Within r2SCAN, CaRu2B2 (space group I4/mmm) (NSP calculation) is found to have a ρ_calc of 5.65 g/cm³, a cohesive energy (E_coh) of 5.82 eV atom⁻¹ and a D(EF) of 0.358 per eV per atom. LiTb2RuO6 (space group P21/c) was studied in r2SCAN+rVV10, where its ρ_calc equals 7.74 g/cm³ and its energy relative to competing phases equals -28 meV per atom. ZnTaO3 (space group P-1) was studied in r2SCAN, where its ρ_calc equals 7.14 g/cm³, its energy relative to competing phases equals 122 meV per atom and its cohesive energy (E_coh) equals 5.98 eV atom⁻¹. Within r2SCAN, Fe3Co (space group P-6m2) is found to have a ρ_calc of 7.98 g/cm³, an energy relative to competing phases of 284 meV per atom, a cohesive energy (E_coh) of 4.53 eV atom⁻¹ and a D(EF) of 0.95 per eV per atom. Within r2SCAN, HfPdAl (space group Amm2) is found to have a ρ_calc of 10.25 g/cm³, an energy relative to competing phases of 81 meV per atom, a cohesive energy (E_coh) of 5.37 eV atom⁻¹ and a D(EF) of 0.58 per eV per atom. Y3Cu4Ge4 (space group Immm) was studied in r2SCAN, where its ρ_calc equals 7.00 g/cm³, its energy relative to competing phases equals -21 meV per atom, its cohesive energy (E_coh) equals 4.64 eV atom⁻¹ and its D(EF) equals 0.19 per eV per atom. Experiment gives CuCl (F-43m) a density of 4.1 g/cm³ and a cohesive energy of 143 kcal/mol, or 3.1 eV per atom. nantokite (CuCl) was studied in r2SCAN+rVV10, where its ρ_calc equals 4.36 g/cm³, its energy relative to competing phases equals 54 meV per atom and its cohesive energy (E_coh) equals 3.30 eV atom⁻¹. MnCo (space group P4/mmm) was studied in PBEsol, where its ρ_calc equals 9.05 g/cm³, its energy relative to competing phases equals -42 meV per atom and its D(EF) equals 0.59 per eV per atom. Within r2SCAN, HgCdSeS (space group Cc) is found to have a ρ_calc of 6.43 g/cm³, an energy relative to competing phases of 33 meV per atom and a cohesive energy (E_coh) of 2.26 eV atom⁻¹. Y6Ni2Rh (space group Immm) was studied in r2SCAN, where its ρ_calc equals 5.82 g/cm³, its energy relative to competing phases equals 37 meV per atom, its cohesive energy (E_coh) equals 4.75 eV atom⁻¹ and its D(EF) equals 0.79 per eV per atom. Zn3MnFe8O16 (space group P-4m2) was studied in r2SCAN+U, where its ρ_calc equals 5.21 g/cm³ and its energy relative to competing phases equals 0 meV per atom. Within r2SCAN+rVV10, delafossite AgScO2 (space group R-3m) is found to have a ρ_calc of 5.63 g/cm³, an energy relative to competing phases of -24 meV per atom and a cohesive energy (E_coh) of 5.80 eV atom⁻¹. Within r2SCAN, PbGa2O4 (space group Ama2) is found to have a ρ_calc of 6.43 g/cm³, an energy relative to competing phases of 1 meV per atom and a cohesive energy (E_coh) of 4.68 eV atom⁻¹. Within r2SCAN, Rb2W2O7 (space group P21/c) is found to have a ρ_calc of 6.34 g/cm³, an energy relative to competing phases of -19 meV per atom and a cohesive energy (E_coh) of 5.78 eV atom⁻¹. In the lab, SrO (Fm-3m) shows a density of 5.1 g/cm³ (rock-salt) and a cohesive energy of 5.18 eV per atom (with the zero-point motion left in, extrapolated to 0 K, from enthalpies of formation and atomisation). Within r2SCAN, rock-salt SrO (space group Fm-3m) is found to have a ρ_calc of 5.01 g/cm³ and a cohesive energy (E_coh) of 5.29 eV atom⁻¹. AgGa3As2Se2 (space group P-4m2) was studied in r2SCAN, where its ρ_calc equals 5.44 g/cm³, its energy relative to competing phases equals 16 meV per atom and its cohesive energy (E_coh) equals 3.25 eV atom⁻¹.